Simulation summary

formula	symmetry	system	functional	remark	result	expt.
D022 NbAl3	I4/mmm	Pb substituting for Al (site 2 of 2), 1 in 27	GGA-PBE	doubtful: the average over energy may be far from the value at the Fermi level itself, and can even change the other way	density of states within about 0.4 eV of the Fermi level 0.165 states/eV per atom	-
NbW	Cmmm	(010) surface, 6.8 Å film	PET-MAD-S 1.6 (machine-learned potential)	-	surface energy 2.85 J/m2	-
WTiSiGe	Pmm2	Ta substituting for W, 1 in 8	rev-vdW-DF2	doubtful: it includes the strain energy of another functional's geometry	substitution energy -0.59 eV	-
Al3B2P2As3	#160	-	GGA-PBE	-	formation energy -0.19 eV/atom	-
ordered Ge0.8Si0.2(001) slab	#12	H-passivated thin film, t = 16.5 Å	LDA	-	computed band gap 0.78 eV	bulk Ge0.8Si0.2 (diamond, random alloy, Fd-3m): band gap 0.85 eV (300 K)
Zn3As2P4	#215	-	r²SCAN	-	volume 20.3 Å³/atom	-
alpha-RbAlF4	P4/mbm	-	HSE	-	computed smallest direct gap 9.195 eV	-
NiAuSn8	#21	-	GGA-PBE	without LO-TO splitting	highest zone-center phonon 161 cm-1	-
AlCl3	#12	-	PBE+D3(BJ)	-	lattice constant a 5.930 Å; lattice constant b 10.26 Å; lattice constant c 6.124 Å; density 2.504 g/cm³; mean distance to the nearest neighbour 2.331 Å; β of the conventional cell 108.4 °	a = 5.914, b = 10.234, c = 6.148 Å (diffraction structure refinement, on the paper's own axes), density 2.44 g/cm³ (given as relative density)
gamma-CuI(110) slab	#216	10.6 Å thick layer	r²SCAN	-	surface energy 0.14 J/m2	-
ordered Hf0.5Zr0.5O2(010) slab	#11	7.2 Å thick layer	GGA-PBE	-	surface energy 0.90 J/m2	-
AgAu(101) slab	#123	11.7 Å thick layer	GGA-PBE	doubtful: it includes the strain energy of another functional's geometry	surface energy 0.76 J/m2	-
Si2GeN4(010) slab	#11	6.0 Å thick layer	PET-OMat-S (machine-learned potential)	-	surface energy 2.33 J/m2	-
SbAsI6	#146	2D form, 1 monolayer	PBE0@PBE	-	ionization potential 6.81 eV	-
B1 ScSb(001) slab	-	17.7 Å thick layer	GGA-PBE	-	mean distance to the nearest neighbour 2.908 Å; distance between the film's outermost nuclei 14.99 Å; shortest distance between two atoms 2.844 Å	-
CoFe(110) slab	#221	9.9 Å thick layer	r²SCAN	doubtful: it includes the strain energy of another functional's geometry	surface energy 2.65 J/m2	-